First-principles data

Crystal; Symmetry; Case; measured; Functional; Remark; Average volume per atom [A^3/atom]
MoTa4NbC6; P3m1; -; -; rSCAN; -; 11.0
LaTi2Al4; I4/mmm; -; -; PBEsol; -; 18.6
Mg3ZnSi2O8; Cm; -; -; MACE-MPA-0 (machine-learned potential); -; 9.1
BaCuGaSi2; #119; -; -; PBEsol; -; 19.2
Ag6CuIn4Ni; #8; -; -; vdW-DF3-opt2; -; 17.7
AgAu4In; #12; -; -; HISS+SOC; -; 17.9
CsLiS; R-3m; -; -; r2SCAN; -; 30.7
CoCu3; #12; -; -; MACE-MPA-0 (machine-learned potential); -; 11.7
CdPSeTl; #160; -; -; WC; -; 28.1
Cd3CuPt4; #139; -; -; r2SCAN; -; 16.1
Ag2MgSnTe4; #82; under uniaxial strain of -1.2% in the [100] direction; -; r2SCAN; -; 33.6
1T-PdS2; P-3m1; -; PdS2 (Pbca): volume 18.99 Å³/atom (diffraction); LDA; doubtful: it relaxed to a cell whose proportions differ from the given one's by over 8%; 15.9
bismuthinite (bismuth sulfide); #62; under uniaxial strain of -2.4% in the [001] direction; unstrained Bi2S3 (Pnma): volume 25.11 Å³/atom (diffraction); SCAN+rVV10; -; 24.9
SrAgSi3; I4mm; -; -; PBEsol; -; 19.2
SO3; P21/c; +3% biaxial strain in the (010) plane; unstrained SO3 (P21/c): volume 13.78 Å³/atom (diffraction); HSE06+D3(BJ); -; 14.1
AlGaSb2O8; P2; -; -; PET-OMat-S (machine-learned potential); -; 10.7